When Sc7Ru2Te2 [Imm2] is calculated with HSE, the V/N is 21.9 Å3/atom.

When CdI2-type magnesium bromide [P-3m1] is calculated with HSE06+D3, the V/N is 25.5 Å3/atom.

We ran r²SCAN on CaGeN [P-3m1] and found that its V/N is 18.3 Å3/atom.

We ran HSE on La4Al2O9 [P21/c] and found that its V/N is 15.7 Å3/atom.

When anti-ThCr2Si2-type La2BiO2 is calculated with GGA-PBEsol, the V/N is 22.9 Å3/atom.

We ran r²SCAN on LaAl2Si2 [P-3m1] and found that its V/N is 21.8 Å3/atom.

We ran r2SCAN+rVV10 on La2AlGe2 [C2/c] and found that its V/N is 24.3 Å3/atom.

When Ca6Pd2Ag [P-31m] is calculated with r²SCAN, the V/N is 33.3 Å3/atom.

When IrTe6Br3 [R-3c] is calculated with HSE06+D3, the V/N is 28.9 Å3/atom.

When beta-ruthenium tetraphosphide is calculated with r²SCAN, the V/N is 15.6 Å3/atom. Experiment gives it a volume of 15.44 Å³/atom (diffraction).

When Ca3PbSe4 [R-3m] is calculated with r²SCAN, the V/N is 27.1 Å3/atom.

When CrAl3 [Pm-3m] is calculated with r²SCAN, the V/N is 14.8 Å3/atom.

We ran r2SCAN+U on BiV5O10 [P1] and found that its V/N is 11.4 Å3/atom.

We ran r²SCAN on ordered UGa1.5Al0.5 [P63/mmc] and found that its V/N is 19.1 Å3/atom.

We ran r2SCAN+rVV10 on arsenopyrite-type RuSbTe [P21/c] and found that its V/N is 22.1 Å3/atom.

When SrO2 (strontium peroxide) [Pnma] is calculated with r2SCAN+rVV10, the V/N is 14.8 Å3/atom. When SrO2 (I4/mmm) is measured, the volume is 13.76 Å³/atom (diffraction).

When Sr4Ta6O19 [I23] is calculated with r2SCAN+rVV10, the V/N is 14.3 Å3/atom.

When BiAl(BO3)2 [R-3] is calculated with r2SCAN0, the V/N is 10.0 Å3/atom.

We ran r²SCAN on LiSbTeO6 [P-31c] and found that its V/N is 12.2 Å3/atom.

We ran HSE on Ba3AsP2 [P-62m] and found that its V/N is 34.3 Å3/atom.

We ran r²SCAN on Bi3InTa4O16 [P2] and found that its V/N is 13.5 Å3/atom.

When Sr2DyMoO6 [P21/c] is calculated with HSE, the V/N is 13.8 Å3/atom.

We ran r²SCAN on SrAl3 [P63/mmc] and found that its V/N is 22.0 Å3/atom.

We ran HSE on Mg5CdS6 [P31m] and found that its V/N is 23.1 Å3/atom.